First-principles data

1. TaNiSi [Pnma]: r²SCAN magnetic moment 0.00 μB per atom
2. PtCa₂N₂ [Immm]: HSE06 computed least direct gap 1.54 eV, computed band gap with spin-orbit coupling 0.67 eV
3. Al₂Ga₄O₉ [C2/m]: r²SCAN bulk modulus 190 GPa
4. TiMg₃₀CaO₃₂ [P4/mmm]: r2SCAN+U bulk modulus 164 GPa
5. Ba₄NaB₁₀O₁₈ClF₂ [P2₁/c]: r²SCAN bulk modulus 79 GPa
6. In₃Rh₄Nd₂ [Cmce]: r²SCAN density 9.56 g/cm³, energy above competing phases -7 meV/atom, states at Fermi level 0.47 per eV per atom
7. NbHoGe (001) surface [P4/nmm]: r²SCAN surface energy 1.01 J/m²
8. half-Heusler BiNiTb: r²SCAN (remark: 4f moments left out) magnetic moment 0.00 μB per atom
9. Pt₂Li (331) surface [Fd-3m]: r²SCAN surface energy 1.47 J/m²
10. Al₈Cu₄Pr [I4/mmm]: r²SCAN (remark: 4f moments left out) magnetic moment 0.00 μB per atom
11. α-Al₂BaGe₂: r²SCAN volume 24.1 Å³ per atom; vs experiment: volume = 23.98 Å³/atom (diffraction)
12. Bi₃Te₂S₂ (0001) surface [R-3m]: r2SCAN+rVV10 work function 4.26 eV
13. TlSc₃ [Pm-3m]: r²SCAN largest atomic moment 0.50 μB, magnetisation 0.24 T, size of the spin polarisation at Fermi level 80 %, lead of parallel spins over the best other order 18 meV per magnetic atom
14. GaMg₃N [Pm-3m]: r²SCAN density 3.38 g/cm³, energy above competing phases 91 meV/atom, cohesive energy 3.01 eV/atom, states at Fermi level 0.27 per eV per atom
15. NiTeO4 [P21/c], element: O: r²SCAN mean screening shift of O 1s 1.43 eV
16. ZnCu₂SiTe₂S₂ [Fmm2]: r²SCAN (remark: no self-trapped carrier was found) hole self-trapping energy 0.00 eV
17. GaY₃O₆ [R-3]: r2SCAN+rVV10 bulk modulus 162 GPa
18. gamma-Nb4N3 [I4/mmm]: r²SCAN formation energy -1.14 eV per atom
19. HgCd7Ga8P8S8 [P1]: r2SCANh formation energy -0.63 eV per atom
20. La₃SbSe₂ [Immm]: r²SCAN volume 30.8 Å³ per atom
21. In2SiS3 [P-1], (010) surface: r2SCAN+rVV10 ionization energy 4.97 eV
22. CsCO₂N₅ [C2/c]: r²SCAN volume 15.7 Å³ per atom; vs experiment: volume = 15.26 Å³/atom (100 K, diffraction)
23. Hg₂Pd₃Ba [Pmmm], spin-paired calculation: r²SCAN formation energy -0.53 eV per atom
24. AlLa₃C₃ [P2₁/c]: r²SCAN volume 18.8 Å³ per atom